monoclinic ordered GaSe0.75S0.25 (C2/m, no. 12), 2D sheet, N = 2 layers / rVV10 / valence band maximum below the vacuum level 5.75 eV
monoclinic Ba2SiSe3S2 (Cm, no. 8) / PBEsol / mean nearest-neighbour distance of Se 2.249 Å / mean nearest-neighbour distance of S 2.178 Å
monoclinic zirconium molybdate (C2/c, no. 15) / r2SCAN / V/N 13.1 Å3/atom [experiment: volume 13.00 Å³/atom (diffraction)]
TiMo3, (010) film, about 9 Å thick ({110} on the underlying cubic axes), with Al for the outermost Ti / PBEsol / work function 4.66 eV
RuCo2Al, slab cut parallel to the (110) plane, approximately 8 Å thick, with Ti on the outermost Al sites / PBEsol / magnetization M 0.85 Bohr magnetons per atom
A15 Nb3Pt, Ru at the Pt position (RuPt), 12.5% Ru-doped / HSE06 / electronic density of states near the Fermi level (within about 0.4 eV) 0.788 states/eV per atom
orthorhombic ordered TaSi0.5Ge0.5 (Pmm2, no. 25), neutral antisite Ta on the Si sublattice (TaSi), 32-atom supercell, elemental reference states / MS-PBEl (remark: doubtful: it includes the strain energy of another functional's geometry) / defect formation enthalpy ΔH_f 0.85 eV
orthorhombic TaNb2Mo9 (Immm, no. 71) / r2SCAN / bulk elastic modulus 252 GPa
monoclinic ordered Hf0.5Zr0.5N(010) slab (C2/m, no. 12), t_film = 4.7 Å / r2SCAN / work function 3.80 eV
orthorhombic strontium orthosilicate(010) slab (Fddd, no. 70), t_film = 10.2 Å / r2SCAN / valence band maximum below the vacuum level 4.99 eV
tetragonal CoCuSn4(101) slab (P4/mmm, no. 123), t_film = 7.2 Å / PBEsol / electronic density of states near the Fermi level (within about 0.2 eV) 0.548 states/eV per atom
hexagonal BeHfSi (P63/mmc, no. 194) / PET-MAD-S 1.6 (machine-learned potential) / E_form -0.68 eV/atom
TiCu2Ga (Fm-3m), (110) surface, 8.4 Å film / r2SCAN / mean nearest-neighbour distance 2.569 Å / slab thickness between the outermost nuclei 6.371 Å / minimum atomic pair distance r_min 2.556 Å
orthorhombic Fe4Co3Ni (Pmmm, no. 47) / PBEsol / electronic density of states near the Fermi level (within about 0.4 eV) 1.014 states/eV per atom / spin polarization near the Fermi level -68.62 % / largest local magnetic moment (spin contribution) 2.697 μB
rhombohedral BaNiCu2 (R-3m, no. 166), Fe at the Cu position (FeCu), 1-in-16 replacement / r2SCAN+rVV10 / electronic density of states near the Fermi level (within about 0.4 eV) 0.585 states/eV per atom / spin polarization near the Fermi level -3.23 % / total spin magnetic moment of the cell 3.431 μB / largest local magnetic moment (spin contribution) 2.967 μB
tetragonal Pt2CuZn(100) slab (I4/mmm, no. 139), t_film = 5.9 Å / PBEsol / electronic density of states near the Fermi level (within about 0.2 eV) 0.516 states/eV per atom